compound  space group  system  measured  theory  result
trigonal InGaAlAs3  P3m1, No. 156  (11-20) surface plane, 8.2-Å-thick slab  -  PBE+D4  conduction band minimum below the vacuum level 3.93 eV
BaSeS3  P21/m  -  -  GGA-PBEsol  hole effective mass (harmonic mean over directions) 0.607 m_e
triclinic ordered GaSe0.875S0.125  P1, No. 1  neutral Ga monovacancy (site 1 of 8), 32-atom cell, chemical potentials of the pure elements  -  PBE+D3(BJ)  formation enthalpy 2.23 eV
orthorhombic YIrC2  Amm2, No. 38  (110) surface plane, 8.5-Å-thick slab  -  optB88-vdW  theoretical direct gap Eg,dir 0.358 eV
orthorhombic InGaO3  Pna2_1, No. 33  -  -  GGA-PBE  theoretical density 6.955 g/cm³; mean NN distance 2.024 angstrom; cell parameter a 5.419 angstrom; b-axis lattice constant 5.305 angstrom; cell length c 7.724 angstrom; mean separation ⟨d⟩ between indium and its 6 closest neighbors 2.234 angstrom
orthorhombic SnSi2Ge3  Pmn2_1, No. 31  (100) surface plane, 6.1 Å film with H-terminated surfaces  -  GGA-PBEsol  excess energy per unit surface area vs. the bulk and free H2 molecules 0.273 J/m²
InAlAsSb  R3m  (11-20) surface, 8.6 Å film  -  PBE+D3(BJ)  conduction band minimum below the vacuum level 4.00 eV
L12 Ni3Fe  Pm-3m  (111) surface, 6.0 Å film  -  GGA-PBEsol  mean NN distance 2.435 angstrom; slab thickness between the outermost nuclei 3.987 angstrom; minimum distance between any two atoms 2.429 angstrom
L12 Fe3Pt  Pm-3m, No. 221  -  ordered moment = 2.7 μB (for Fe)  GGA-PBE  electronic density of states near the Fermi level (within about 0.2 eV) 1.047 states/eV per atom; spin polarization around the Fermi energy -55.90 %; largest on-site spin moment 2.678 Bohr magnetons
beta-Si3N4  -  (0001) surface plane, 5.9-Å-thick slab  -  GGA-PBE  mean NN distance 1.669 angstrom; slab thickness between the outermost nuclei 4.855 angstrom; minimum distance between any two atoms 1.616 angstrom
orthorhombic CoPt2Ni  Pmmm, No. 47  -  -  GGA-PBEsol  electronic density of states near the Fermi level (within about 0.4 eV) 1.278 states/eV per atom; spin polarization around the Fermi energy -40.33 %; Voigt–Reuss–Hill shear modulus 118.8 GPa; VRH Young's modulus 308.4 GPa; largest on-site spin moment 1.885 Bohr magnetons; Voigt-Reuss-Hill Poisson ratio ν_VRH 0.298
rutile-type IrO2  -  -  -  GGA-PBEsol  electronic density of states near the Fermi level (within about 0.4 eV) 0.479 states/eV per atom